{"compound": "Ba3Fe2PbO9", "space_group": "P-3m1", "method": "SevenNet-l3i5 (machine-learned potential)", "remark": "not the ground state; without LO-TO splitting", "highest phonon wavenumber at q = 0 (without LO–TO splitting) [1/cm]": 507}
{"compound": "NbIr2", "space_group": "P6/mmm", "method": "BLYP", "average volume per atom [Å³ per atom]": 16.4}
{"compound": "VWMoMn", "space_group": "P42/mmc", "system": "-0.5% uniaxial strain along [001]", "method": "GGA-PBEsol", "average volume per atom [Å³ per atom]": 13.6}
{"compound": "MnRhCoGe", "space_group": "F-43m", "method": "GGA-PBEsol", "heat of formation [eV atom⁻¹]": -0.31}
{"compound": "C4H8N3O4P", "space_group": "P1", "method": "rVV10", "average volume per atom [Å³ per atom]": 9.3, "experiment": "volume 9.61 Å³/atom (293 K, diffraction)"}
{"compound": "monoclinic arsenic(III) telluride", "method": "rev-vdW-DF2", "calculated smallest valence-to-conduction band gap at the same k-point [eV]": 0.445, "experiment": "band gap 1.0 eV (monoclinic, 0 K)"}
{"compound": "SnSTe", "space_group": "P3m1", "method": "rVV10", "density of states N(E) averaged over approximately E_F ± 0.2 eV [states/eV per atom]": 0.476, "⟨v_F⟩ [10⁵ m/s]": 4.351, "relative energy vs. the P2/m polymorph [meV per atom]": 40.93}
{"compound": "MnFe4Pt15", "space_group": "P4/mmm", "method": "GGA-PBEsol", "average volume per atom [Å³ per atom]": 14.4}